NaBiW2O8 (P-1); HSE06; calculated bandgap energy: 4.58 eV; vs expt.: NaBiW2O8 (alloy, I41/a): band gap = 3.6 eV (10 K, optical transmission)
ordered ZnHf0.5Ti0.5N2 (Pmn2_1, No. 31); HSE06; calculated bandgap energy: 3.81 eV
Mg2MnC3N6 (P-3m1, No. 164); HSE06; calculated bandgap energy: 4.13 eV
Bi2PbMg2 (P-3m1, No. 164); HSE06 with spin-orbit coupling; calculated bandgap energy: 0.00 eV
SnCsH3 (R3m, No. 160); r2SCAN+rVV10; calculated bandgap energy: 1.59 eV
TiLaN2 (P4/nmm, No. 129); r2SCAN+rVV10; calculated bandgap energy: 0.00 eV
MgZn2O3 (P63mc); G0W0 with spin-orbit coupling; calculated bandgap energy: 3.71 eV; vs expt.: MgZn2O3 (alloy, P63mc): band gap = 3.99 eV (film, optical transmission)
Rh2SiSe3 (Pm); HSE06; calculated bandgap energy: 0.00 eV